Computed values

* Ca-Zr-Ni-Pb compound CaZrNi2Pb (Cmmm, #65), at 2 GPa: GGA-PBEsol average volume per atom 18 Å³ per atom
* CsCl-type TlBr (Pm-3m, #221): GGA-PBEsol average volume per atom 30 Å³ per atom [observed: volume 31.52 Å³/atom (diffraction)]
* hcp Fe (P63/mmc), +3% uniaxial strain along [11-20]: GGA-PBE (remark: doubtful) mean ε_trans -0.661 %
* Sr2RuPbO6 (P4/mmm): GGA-PBEsol enthalpy of formation -1.7 eV/atom
* Cu-In compound CuIn (Pm-3m, #221): GGA-PBEsol (remark: doubtful: it includes the strain energy of another functional's geometry) enthalpy of formation 0.2 eV/atom
* β-LiAsSe2: GGA-PBEsol average volume per atom 21 Å³ per atom [observed: volume 21.74 Å³/atom (100 K, diffraction)]
* Na-Ga compound Na9Ga4 (Cmcm, #63), biaxially strained by +3% in the (001) plane: MACE-MPA-0 (machine-learned potential) average volume per atom 28 Å³ per atom
* Zr2N2O (Pnma, #62): GGA-PBEsol total energy with respect to the Pm structure -23.95 meV/atom